trigonal Na4UO2(CO3)3: theory against experiment

Volume. Calculations give 12.66 Å³/atom with r2SCAN. In the lab it is 12.74 Å³/atom (293 K, diffraction) and 12.75 Å³/atom (diffraction).